Simulation summary

## NiWO4 [P2/c], spins alternating (001) planes
DFT (r2SCAN) results
volume: 10.6 Å³ per atom
observed: NiWO4 (P2/c): volume = 10.65 Å³/atom (diffraction)

## lead aluminum hafnium oxide (PbAl2HfO6) [R32, #155]
MACE-MPA-0 (machine-learned potential) results
volume: 10.9 Å³ per atom

## Ge2HfSi2W [C2, #5]
DFT (r2SCAN) results
volume: 15.7 Å³ per atom

## wurtzite GaN [P63mc, #186]
MS2 results
volume: 11.8 Å³ per atom
observed: volume = 11.52 Å³/atom (diffraction)